Calculated properties

1. C$_{6}$H$_{4}$INO (#4): rVV10 calculated smallest direct gap 0.562 eV
2. platinum (Pt) (#225): vdW-DF-cx elastic stiffness c44 75.49 GPa, Poisson's ratio (Voigt–Reuss–Hill average) 0.395, polycrystalline longitudinal sound velocity 4.152 km/s, aggregate shear-wave velocity V$_{S}$ 1.727 km/s, Debye temperature Θ$_{D}$ from the average sound velocity 234.9 K [measured: C44 76 GPa (fcc), Poisson's ratio 0.38 (polycrystal, 295 K), longitudinal speed of sound 4.15 km/s, transverse speed of sound 1730 m/s, or 1.73 km/s (293 K), Debye temperature 230 K (fcc)]
3. Cu$_{4}$Ag$_{3}$Pt (#25), (100)-plane biaxial strain: +1%: MACE-MPA-0 (machine-learned potential) V/N 14.9 Å3/atom
4. RbKBa2P2 (P-4m2): MS-B86bl formation energy per atom -0.68 eV per atom
5. 1T-tantalum ditelluride (#164): r²SCAN+rVV10 length of lattice vector a 3.708 Å, cell parameter along the c axis 6.941 Å, mass density 8.763 g/cc, average nearest-neighbor distance ⟨d$_{NN}$⟩ 2.795 Å [measured: TaTe2 (C2/m): density 9.4 g/cm³; TaTe2 (P-3m1): a = 3.7 Å (film, 1 layer, RHEED at room temperature)]
6. Ni$_{2}$YC$_{2}$ (#70): HSE density of states within about 0.2 eV of the Fermi energy 0.334 states/eV per atom
7. Ga6Al2P5Sb3 (R3m), +0.8% biaxial strain in the (11-20) plane: r²SCAN V/N 23.7 Å3/atom
8. PbAgLiSe$_{2}$ (#13): HSE calculated smallest direct gap 2.066 eV